DFT results

- LiMnF₄ in No. 14: DFT-HSE06 calculated band gap 4.2 eV
- Ir2CdB2 in Fddd: DFT-PBE magnetic moment per atom 0.0 μB/atom
- TlMnF3 in Pm-3m: DFT-HSE06 calculated band gap 4.5 eV
- Li3Al2(PO4)3 in P1: DFT-r2SCAN calculated density 2.44 g/cm^3, energy relative to competing phases 64 meV per atom, cohesive energy 5.50 eV per atom
- GdLuAu₂Si₂ in No. 187: DFT-r2SCAN shear modulus μ 62 GPa, Young's modulus 155 GPa
- Cu₂HgS₂ in No. 12: DFT-HSE06 calculated band gap 1.1 eV
- SrNiOsO₆ in No. 149: r2SCAN+U atomic volume 14 Å^3/atom
- BaAu₂SnSe₄ in No. 23: DD-r2SCANH with spin-orbit coupling excess of the smallest direct bandgap over the fundamental bandgap at the DD-r2SCANH level 0.00 eV
- AgIn₃Sb₂Te₂ in No. 8: r2SCAN+rVV10 magnetic moment per atom 0.0 μB/atom
- NiAs₂O₆ in No. 162: r2SCAN+U atomic volume 10 Å^3/atom
- delta-TiH₂: DFT-r2SCAN formation energy from the elements -0.5 eV per atom [measured: formation enthalpy -144.4 kJ/mol (powder, experimental value quoted from a compilation)]
- RbAu₄In₄ in No. 87: r2SCAN+rVV10 atomic volume 25 Å^3/atom
- Si₂O₃(OH)₂ in No. 37: r2SCAN+rVV10 formation energy from the elements -2.4 eV per atom [measured: Si2O3(OH)2 (phase not stated): formation enthalpy -499.2 kcal/mol (298 K)]
- Si3(NH3)H3NBr6 in P1: r2SCAN+D4 magnetic moment per atom 0.0 μB/atom
- TiPdGe in No. 189: DFT-r2SCAN magnetic moment per atom 0.0 μB/atom
- K3LuBr6 in C2/c: r2SCAN+rVV10 calculated density 3.80 g/cm^3, energy relative to competing phases 24 meV per atom, cohesive energy 3.65 eV per atom
- Cs₂CrO₃ in No. 63: DFT-r2SCAN calculated minimum direct band gap 1.18 eV
- TaRe₂ in No. 194: DFT-r2SCAN bulk modulus B 319 GPa
- Li₂Fe₂MoO₅ in No. 2: r2SCAN+U magnetic moment per atom 0.0 μB/atom
- FrIO4 in I41/a: G0W0@r2SCAN (with r2SCAN's spin-orbit coupling added) calculated lowest direct G₀W₀ quasiparticle gap including SOC 6.11 eV, calculated offset of the smallest direct gap above the band gap in G0W0 with SOC 0.01 eV
- Cs₂NaCrP₂ in No. 72: r2SCAN+rVV10 (remark: the magnetic order is undecided) magnetic moment per atom 0.5 μB/atom
- MgCdSe₂ in No. 160: r2SCAN+rVV10 magnetic moment per atom 0.0 μB/atom
- V2WO6 in P-31m: DFT-r2SCAN formation energy from the elements -2.5 eV per atom
- Na₂FeO₄ in No. 63: r2SCAN+U (remark: the crystal is unstable) decomposition energy per O₂ released -1.28 eV per molecule